Computed values

AlGaN₃Sc (P6₃mc, no. 186)
functional: r2SCAN+D3(BJ)
calculated largest spacing between adjacent energy levels near the Fermi level: 3.504 eV
calculated HOMO-LUMO gap: 3.504 eV

GeI₂ (germanium diiodide) (P6₃mc, no. 186), Au_Ge, 1 out of 8
functional: r2SCAN+rVV10
lattice parameter a: 4.206 Å
c lattice constant: 13.84 Å
avg. dopant–NN distance (6 neighbors): 2.984 Å
relative change in volume per atom: -0.394 %

BaSn2Te3 (Pmc21), (110) surface, 8.2 Å film
functional: BEEF-vdW
CBM depth below vacuum: 3.49 eV

Se₈VZr₃ (R3̄m, no. 166), isolated sheet, number of layers: 2
functional: r2SCAN+D3(BJ)
mean density of states in a window of roughly ±0.2 eV centred on E_F: 0.317 states/eV per atom
DOS spin polarization near E_F: 74.02 %
maximum spin magnetic moment on a single atom: 1.502 μB

Ni₁₂WZn₃ (P4/mmm, no. 123)
functional: r²SCAN
ΔH_f: -0.11 eV atom⁻¹

Fe₅MnNi₆ (C2/m, no. 12)
functional: PBEsol
remark: without LO-TO splitting
highest optical phonon frequency at Γ: 304 cm-1

In₃Ni (P4₂/mnm, no. 136), Pb_In (6-fold site), 1 out of 24
functional: r²SCAN
lattice parameter a: 6.863 Å
c lattice constant: 7.239 Å
avg. dopant–NN distance (2 neighbors): 2.716 Å
relative change in volume per atom: 0.925 %

(010)-oriented BrCsHgI₂ surface (P2₁/m, no. 11), 16.8 Å thick layer
functional: SCAN
CBM depth below vacuum: 3.87 eV

β-bismuth niobate, Pt_Bi (7-fold site), x_Pt = 12.5%
functional: PBEsol
remark: doubtful: the cell isn't fully relaxed
calculated largest spacing between adjacent energy levels near the Fermi level: 2.116 eV
calculated HOMO-LUMO gap: 0.000 eV
experiment: BiNbO4 (P-1): optical gap = 3.36 eV (at an unstated temperature, by diffuse reflectance, on a polycrystal)

Ti4MnRh3 (P4/mmm)
functional: PBEsol+DMFT
largest lasting magnetic moment of any d shell in the paramagnetic regime: 0.181 μB
largest unscreened (instantaneous) d-shell local moment: 1.815 μB
mass enhancement m*/m: 1.175

TeO2 (Fdd2), (010) surface, 10.6 Å film
functional: r²SCAN
surface energy: 0.48 J m-2

(110)-oriented Au₃InSb₂ surface (I4/mmm, no. 139), 11.2 Å thick layer
functional: PBEsol
mean density of states in a window of roughly ±0.2 eV centred on E_F: 0.477 states/eV per atom

(101̄0)-oriented Ag₇Pd₂ surface (P3̄1m, no. 162), 4.3 Å thick layer
functional: EAM (force field)
surface energy: 1.29 J m-2

Al₂CaPt₇Sr₂ (R3̄m, no. 166), Cd_Al, x_Cd = 12.5%
functional: r²SCAN
mean density of states in a window of roughly ±0.4 eV centred on E_F: 0.392 states/eV per atom

InIr₂Sc (Fm3̄m, no. 225)
functional: r²SCAN
remark: doubtful: the average over energy may be far from the value at the Fermi level itself, and can even change the other way
mean density of states in a window of roughly ±0.4 eV centred on E_F: 0.301 states/eV per atom

BaO₆Ru₂Sr (P6₃/mmc, no. 194)
functional: PBEsol
mean density of states in a window of roughly ±0.4 eV centred on E_F: 0.597 states/eV per atom

Ag4Al5 (P-1), (100) surface, 4.0 Å film
functional: MACE-MPA-0 (machine-learned potential)
surface energy: 0.85 J m-2

Sr2Zn3SnGe4 (P-4m2), neutral Sr-on-Zn antisite (4-fold site), 30-atom cell
functional: LDA
mean density of states in a window of roughly ±0.4 eV centred on E_F: 0.293 states/eV per atom

MgHgBeS3 (P3m1), (11-20) surface, 7.7 Å film
functional: r2SCAN+rVV10
ionization potential: 6.05 eV

(100)-oriented BCCoLa surface (P4/nmm, no. 129), 9.3 Å thick layer
functional: PET-OMat-S (machine-learned potential)
surface energy: 1.33 J m-2

Ga2SeS, neutral S-on-Ga antisite (next to 1 Ga, 2 S and 1 Se) in a sheet, 32-atom cell, from the pure elements
functional: vdW-DF2
remark: doubtful: it includes the strain energy of another functional's geometry
E_f: 2.67 eV

Zr2Pd9Ag (P4/mmm), Zn substituting for Pd (site 3 of 4), 1 in 18
functional: HSE06
mean density of states in a window of roughly ±0.4 eV centred on E_F: 0.219 states/eV per atom

Ta4Pt (I4/m)
functional: PBEsol
mean atomic volume: 17.1 Å^3/atom

Cd₃HgTe₆Zn₂ (P1, no. 1), V_Te⁰ (site 2 of 6), 36 atoms per supercell
functional: HSE06
average outward breathing displacement of the defect's nearest neighbours: -0.166 Å
largest displacement magnitude among host-lattice atoms: 2.087 Å

Cs2UBr6 (Fm-3m)
functional: PBEsol
mean atomic volume: 37.0 Å^3/atom

Ba₂H₃I (P3̄m1, no. 164)
functional: WC
calculated E_g^dir: 2.428 eV

tetragonal copper cadmium germanium selenide, Hg_Cd, 1 out of 5
functional: vdW-DF-C09
remark: doubtful: it includes the strain energy of another functional's geometry
energy of substitution: 0.51 eV

Ag₂SrZn (R3m, no. 160)
functional: HSE06
mean density of states in a window of roughly ±0.2 eV centred on E_F: 0.378 states/eV per atom
average electron speed at the Fermi level: 8.907 10⁵ m/s

SrCoZnP (P4/nmm), neutral Zn-on-Co antisite, 32-atom cell
functional: PBEsol
mean density of states in a window of roughly ±0.4 eV centred on E_F: 0.615 states/eV per atom
DOS spin polarization near E_F: 4.41 %
total spin magnetic moment of the cell: 1.696 μB
maximum spin magnetic moment on a single atom: 0.316 μB

CoF₆In (R3̄, no. 148)
functional: r2SCAN+rVV10
maximum spin magnetic moment on a single atom: 3.211 μB

(110)-oriented BiCuZn surface (F4̄3m, no. 216), 8.7 Å thick layer
functional: r²SCAN
mean density of states in a window of roughly ±0.2 eV centred on E_F: 0.132 states/eV per atom

PtPd3 (P-6m2), (11-20) surface, 6.8 Å film
functional: r2SCAN+D3(BJ)+SOC
work function φ: 4.79 eV